Simulation summary

Compound, Space group, System, Theory, Remark, Result, observed
rhombohedral Al₁₂CuCo, "R3̄, #148", -, MACE-MPA-0 (machine-learned potential), without LO-TO splitting, highest-frequency Γ mode without LO–TO splitting 321 cm-1, -
FeAu9Zn2, P4/mmm, -, DFT (PBEsol), -, cell volume per atom 16.4 Å3/atom, -
rhombohedral Cd₃Mg₂S₄Te, "R3m, #160", -, PET-OMat-S (machine-learned potential), -, cell volume per atom 27.0 Å3/atom, -
Cs2AgCoCl6, P-3m1, -, DFT (r2SCAN), -, elastic tensor component C33 29.50 GPa; elastic tensor component C44 1.85 GPa; Poisson's ratio (Voigt–Reuss–Hill average) 0.281, -
tetragonal Ni₄BPb, "P4/mmm, #123", -, DFT-LDA, -, cell volume per atom 12.3 Å3/atom, -
rhombohedral La₂OSeF₂, "R3̄m, #166", -, SevenNet-0 (machine-learned potential), -, lowest ω_opt(Γ) (< 0 if imaginary) 43.35 cm-1, -
HfZr2PdNi3Sb4, Pm, -1.6% biaxial strain in the (001) plane, PET-OMat-S (machine-learned potential), -, strain-induced change in total energy 4.758 meV atom⁻¹; average in-plane stress (tensile positive) -2.496 GPa, -
monoclinic Cd₃MgTe₄, "P2₁/m, #11", -, DFT (r2SCAN), -, cell volume per atom 28.1 Å3/atom, -
monoclinic NaSbS₂, "C2/m, #12", "+3% biaxial strain in the (001) plane, other dimensions held", DFT (r2SCAN), doubtful, strain-induced change in total energy 10.74 meV atom⁻¹, -
trigonal VMo₂Se₂Te₄, "P3m1, #156", +1% biaxial strain in the (0001) plane, r2SCAN+rVV10, -, computed band gap 0.00 eV, -
Na2MgH4, I4/mmm, -, DFT-LDA, -, computed smallest valence-to-conduction band gap at the same k-point 3.784 eV, -
rhombohedral Mo₆Ta, "R3̄m, #166", -, r2SCAN+SOC, doubtful: it includes the strain energy of another functional's geometry, ΔEf -0.08 eV per atom, -
hexagonal CdInZr₄C₂, "P6̄m2, #187", -, hybrid DFT (HSE06), -, computed band gap 0.00 eV, -
tetragonal WLiNaO₄, "I4̄, #82", -, PBE0, -, computed smallest valence-to-conduction band gap at the same k-point 7.542 eV, -
tetragonal NbTa₂Ge₂, "P4/mbm, #127", -, DFT (r2SCAN), -, ΔEf -0.36 eV per atom, -
Cu3Co4Ru, Cm, on the lattice of Rh3Co4Ru, HSEsol, -, density of electronic states g(E) within roughly 0.2 eV on either side of the Fermi level 0.291 states/eV per atom; spin polarization near EF -3.22 %; maximum atom-resolved spin moment 2.243 μB, -
trigonal Ti₆O, "P3̄1c, #163", +1.2% biaxial strain in the (10-10) plane, GFN1-xTB (tight binding), -, cell volume per atom 16.0 Å3/atom, unstrained Ti6O (P-31c): volume 15.49 Å³/atom (diffraction)
KMnF3, I4/mcm, +3% uniaxial strain along [001], PBEsol+DMFT, not the ground state, computed band gap 5.81 eV, -
trigonal Al₄N₂AsSb, "P3m1, #156", at 20 GPa, DFT-LDA, -, density of electronic states g(E) within roughly 0.2 eV on either side of the Fermi level 0.240 states/eV per atom, -
monoclinic OsS₂Br₁₂, "C2/m, #12", -, rMS-RPBEl, -, maximum atom-resolved spin moment 1.421 μB, -
rock-salt TiC, -, -, optB88-vdW, without LO-TO splitting, highest-frequency Γ mode without LO–TO splitting 508 cm-1, -
InBrI2, P-1, at 4 GPa, GW (G0W0@HSE06), -, computed band gap 2.37 eV, -
orthorhombic W₂Si₃Ge, "Amm2, #38", -, PET-OMAD-S (machine-learned potential), -, polycrystalline shear modulus in the Voigt-Reuss-Hill approximation 161.2 GPa; Young's modulus (Voigt–Reuss–Hill average) 384.5 GPa; Poisson's ratio (Voigt–Reuss–Hill average) 0.192; vL (polycrystal) 6.333 km/s; vt (polycrystal) 3.909 km/s; θD from elastic constants 535.8 K, -
high-pressure clinoenstatite (MgSiO3), C2/c, +5.4% shear strain between [001] and [010], DFT (PBEsol), -, CBM effective mass 0.41 mₑ, -
tetragonal Au₅Ba₂Sb₂As, "P4̄m2, #115", -, DFT (PBEsol), -, ΔEf -0.48 eV per atom, -
hexagonal NaKRbSb, "P6₃mc, #186", -, DFT (PBEsol), -, direction-averaged hole mass mh (harmonic mean) 0.683 mₑ; polycrystalline shear modulus in the Voigt-Reuss-Hill approximation 9.01 GPa; Young's modulus (Voigt–Reuss–Hill average) 22.33 GPa; energy relative to the P3̄m1 phase 3.57 meV atom⁻¹; Poisson's ratio (Voigt–Reuss–Hill average) 0.240, -
Sc3Li4, I4/mmm, -, DFT (PBEsol), -, density of electronic states g(E) within roughly 0.2 eV on either side of the Fermi level 1.145 states/eV per atom; polycrystalline shear modulus in the Voigt-Reuss-Hill approximation 17.89 GPa; Young's modulus (Voigt–Reuss–Hill average) 44.63 GPa; elastic tensor component C11 49.79 GPa; elastic tensor component C12 22.39 GPa; elastic tensor component C13 21.33 GPa, -
rhombohedral Cr₂MnGeS₆, "R3, #146", R3 order with 38% unlike pairs, r2SCAN-L, -, density of electronic states g(E) within roughly 0.4 eV on either side of the Fermi level 0.345 states/eV per atom; spin polarization near EF 41.12 %; maximum atom-resolved spin moment 4.128 μB, -
tetragonal Sn₂BiNi₄Sb, "I4/mmm, #139", -, DFT (PBEsol), -, density of electronic states g(E) within roughly 0.2 eV on either side of the Fermi level 0.648 states/eV per atom, -
Cd3HgTe4, Pm-3m, -, rMS-RPBEl, -, cell volume per atom 28.1 Å3/atom, -
hexagonal PdPt₂La₃Mg₃, "P6̄2m, #189", +0.5% biaxial strain in the (0001) plane, DFT (r2SCAN), -, cell volume per atom 23.7 Å3/atom, -
orthorhombic Ni₄Pt₂FeMn, "Pmm2, #25", -, r2SCAN-L, -, computed band gap 0.00 eV, -